| Formula | Space group | Method | Remark | V/N [Å³/atom] | expt. |
|---|---|---|---|---|---|
| hexagonal Zr3RhCu2Al3 | P-62m | LDA | - | 16.0 | - |
| tetragonal RbIn4I5 | I4/m | PBE0+SOC | - | 45.1 | - |
| rhombohedral Nb3Ta2Mo2 | R-3m | PBEsol | - | 16.8 | - |
| KErS2 | R-3m | PBEsol | not the ground state | 24.8 | volume = 25.17 Å³/atom (296 K, diffraction) |